Computed values

Formula & Symmetry & Case & Theory & Remark & Result & measured \\
\hline
Cs₄GeP₄Se₁₂ & Pca2₁ & - & DFT (PBEsol) & it relaxed far from the starting structure & lattice constant a 14.713 Å; lattice constant b 7.415 Å; lattice constant c 24.510 Å & a = 14.327, b = 7.62, c = 24.63 Å (293 K, diffraction, on the paper's own axes) \\
TiS3 & P21/m & - & PBE0 & - & formation energy -1.10 eV/atom & - \\
GdFe3(BO3)4 & R32 & - & vdW-DF2 & - & lattice constant a 9.749 Å; lattice constant c 7.817 Å & a = 9.52, c = 7.544 Å (297 K, diffraction) \\
Ba₆SbB₃S₁₂ & P2₁/c & - & r2SCAN meta-GGA & - & formation energy -1.64 eV/atom & - \\
LaSbS2Br2 & P21/c & on the r2SCAN+rVV10 structure & G0W0 from HSE06 & - & calculated least direct gap 3.65 eV & - \\
GaDy₄SbS₉ & Aea2 & r2SCAN-optimized structure & HSE06 hybrid DFT & 4f levels left out & calculated band gap 3.14 eV & band gap 2.58 eV (orthorhombic) \\
TbB4 & P4/mbm & - & r²SCAN0 & - & bulk modulus 192 GPa & bulk modulus 176.1 GPa (powder, 295 K, diamond-cell XRD to 10 GPa) \\
cubic ZrBaO₃ & Pm3̄m & - & PBE+D3 & - & electronic permittivity 4.86 & electronic permittivity 4 \\
B1 LiCl & - & - & r²SCAN+D3 & - & bulk modulus 37 GPa & bulk modulus 29.68 GPa (298 K, isothermal) \\
zinc-blende CuCl & - & - & vdW-DF-cx & - & volume 18.9 Å³/atom & volume 19.90 Å³/atom (diffraction) \\
ZnCs₂Ge₃S₈ & P2₁/c & - & RPBE & it relaxed far from the starting structure & lattice constant a 7.524 Å; lattice constant b 17.587 Å; lattice constant c 16.712 Å; cell angle β 119.55 degrees & - \\
spinel Fe₂CdO₄ & Fd3̄m & - & revPBE & - & formation energy -1.04 eV/atom & formation enthalpy -1069.8 kJ/mol \\
MgCs₂Ge₃Se₈ & P2₁2₁2₁ & - & r²SCAN-L & - & formation energy -0.81 eV/atom & - \\
Sn₂RbBr₅ & I4/mcm & - & optB88-vdW & - & lattice constant a 8.410 Å; lattice constant c 14.531 Å & a = 8.433, c = 14.735 Å (tetragonal, (NH4)Pb2Br5 type, 295 K, neutron powder diffraction) \\
La3Se4 & I-43d & - & r²SCAN+rVV10 & - & longitudinal speed of sound 4.08 km/s; transverse speed of sound 2.05 km/s; Debye temperature 229 K & Debye temperature 201 K (calorimetric, low-temperature heat capacity) \\
β-TiBa₂O₄ & - & - & DFT (PBEsol) & - & volume 17.3 Å³/atom & volume 17.65 Å³/atom (diffraction) \\